DFT results

crystal  symmetry  system  functional  remark  result  experiment
nevskite (BiSe)  P-3m1  -  LDA  -  Hill shear modulus 25.93 GPa; aggregate Young's modulus Y (VRH) 65.84 GPa; elastic stiffness constant C$_{11}$ 92.65 GPa; elastic stiffness constant C$_{12}$ 31.64 GPa; elastic stiffness constant C$_{13}$ 33.49 GPa; elastic stiffness constant C$_{33}$ 57.09 GPa  -
lead zirconate titanate 50/50  P4mm, #99  +1.2% (001) biaxial strain  PBEsol  -  calculated electronic band gap 1.70 eV  -
Nb$_{2}$TaN$_{3}$  P$\bar{6}$m2, #187  at a pressure of 4 GPa  LDA  -  a 2.907 angstrom; c lattice constant 8.517 angstrom; ρ 10.89 g/cm³; average nearest-neighbor distance ⟨d$_{NN}$⟩ 2.196 angstrom; average distance from the Ta site to its 6 nearest neighbors 2.195 angstrom  -
InGa4AlN6  Cm  -  SevenNet-l3i5 (machine-learned potential)  -  bulk modulus K 166 GPa  -
hcp Nb  P63/mmc  -  LDA  -  volume 17.6 Å3/atom  Nb (Im-3m): volume = 17.98 Å³/atom (diffraction)
PbTiO3  Amm2  +2% biaxial strain in the (001) plane, other dimensions held  PBE  -  strain energy 9.629 meV atom⁻¹; average in-plane stress (σ$_{xx}$ + σ$_{yy}$)/2 (tensile > 0) 5.631 GPa  -
Zn5Sn  R32  at 5 GPa  PBE  -  N(E) within ~0.2 eV of E$_{F}$ 0.268 states/eV per atom  -
LN  P4mm, #99  shear strain of +3.38% between the [001] and [110] directions  MACE-MPA-0 (machine-learned potential)  -  lowest optical-branch frequency at the BZ center (negative for an imaginary mode) 185.5 cm^-1  -
scandium monosilicate  Cmc2$_{1}$, #36  -  PBE  -  m$_{e}$* 1.17 mₑ  -
Li$_{2}$ScInO$_{4}$  I$\bar{4}$m2, #119  -  PBEsol  -  lowest optical-branch frequency at the BZ center (negative for an imaginary mode) 129.5 cm^-1  -
cubic perovskite strontium zirconium oxide  -  -  PBE  -  lowest optical-branch frequency at the BZ center (negative for an imaginary mode) -68.86 cm^-1; mean high-frequency relative permittivity 4.587; static refractive index n(0) averaged over directions 2.142; n$_{e}$ − n$_{o}$ 0.000  -
PbSiGe$_{2}$  P$\bar{4}$m2, #115  under uniaxial strain of +1% in the [110] direction  AM05  doubtful  N(E) within ~0.2 eV of E$_{F}$ 0.095 states/eV per atom  -
GePb$_{2}$C$_{2}$  R3m, #160  at a pressure of 3 GPa  rVV10  -  N(E) within ~0.2 eV of E$_{F}$ 0.350 states/eV per atom  -
InTe  P63/mmc  -  rev-vdW-DF2  -  volume 37.2 Å3/atom  InTe (Fm-3m): volume = 29.22 Å³/atom (diffraction)
CaFeH$_{3}$  Pm$\bar{3}$m, #221  -  LDA  -  largest local spin magnetic moment μ$_{spin}$ 0.886 Bohr magnetons  -
theta-Al2O3  C2/m  +4.5% uniaxial strain along [010], other dimensions held  PBE0@PBE  -  calculated electronic band gap 6.59 eV  unstrained Al2O3 (θ, C2/m): band gap = 7.4 eV
nickel disilicide  Fm$\bar{3}$m, #225  -  PBEsol  without LO-TO splitting  top zone-centre optical mode 331 cm^-1  -
ZrNbMo$_{2}$N$_{4}$  P2/m, #10  -0.75% (001) biaxial strain  PBE  -  N(E) within ~0.2 eV of E$_{F}$ 0.315 states/eV per atom  -
Pb$_{3}$Zr$_{2}$O$_{7}$  I4/mmm, #139  -  r2SCAN  -  m$_{e}$* 0.43 mₑ  -
CdHgTe$_{2}$  P$\bar{4}$m2, #115  -  SevenNet-0+D3(BJ) (machine-learned potential)  without LO-TO splitting  top zone-centre optical mode 145 cm^-1  -
PbSi$_{5}$C$_{6}$  P3m1, #156  -2.4% (0001) biaxial strain  LDA  -  strain energy 22.55 meV atom⁻¹; average in-plane stress (σ$_{xx}$ + σ$_{yy}$)/2 (tensile > 0) -14.17 GPa  -
InGaPAs  R3m  +1.5% biaxial strain in the (0001) plane, other dimensions held  MACE-MPA-0 (machine-learned potential)  -  lowest optical-branch frequency at the BZ center (negative for an imaginary mode) 60.34 cm^-1  -
diopside (calcium magnesium disilicate)  -  -1% (001) biaxial strain  LDA  -  calculated electronic band gap 5.34 eV  -
Al2 Ga1 In1 N4  P3m1  biaxially strained by +2% in the (0001) plane  PBE  -  m$_{e}$* 0.18 mₑ  -